We ran WC on BaCaMgMoO6 (F-43m) and found that its mean atomic volume is 12.4 Å³ per atom.
When CaMgP2Te6 (R3, no. 146) is calculated with rev-vdW-DF2, the mean atomic volume is 31.2 Å³ per atom.
When Ga2AlSb3 (Cmc21) is calculated with DFT (r2SCAN), the mean atomic volume is 29.0 Å³ per atom.
We ran DFT (PBEsol) on Fe4Co3Pd (I41/amd, no. 141) and found that its mean atomic volume is 11.6 Å³ per atom.
When SrCuGe2 (P21/m, no. 11) is calculated with DFT (r2SCAN), the mean atomic volume is 20.7 Å³ per atom.
We ran DFT (PBEsol) on ordered Sr0.5Ca0.5HfSb2 (P2/m, no. 10) and found that its mean atomic volume is 27.9 Å³ per atom.
We ran DFT (PBEsol) on MgCu2Zn4 (R-3m, no. 166) and found that its mean atomic volume is 13.7 Å³ per atom.
When Lu2Sc2HfN4 (Cm, no. 8) is calculated with DFT (PBEsol), the mean atomic volume is 13.4 Å³ per atom.
We ran rev-vdW-DF2 on ordered Hf0.5Zr0.5I1.5Br0.5Cl (P1, no. 1) and found that its mean atomic volume is 33.1 Å³ per atom.
Experiment gives YSi2 (P6/mmm) a volume of 17.53 Å³/atom (diffraction). We ran DFT (PBEsol) on hexagonal yttrium disilicide and found that its mean atomic volume is 18.6 Å³ per atom.
When HfRuCoAl (Imm2, no. 44) is calculated with PET-OMat-S (machine-learned potential), the mean atomic volume is 14.5 Å³ per atom.
When BiVO4 (Pbcn) is measured, the volume is 13.51 Å³/atom (diffraction). When tetragonal scheelite BiVO4 (I41/a) is calculated with r²SCAN+rVV10, the mean atomic volume is 12.6 Å³ per atom.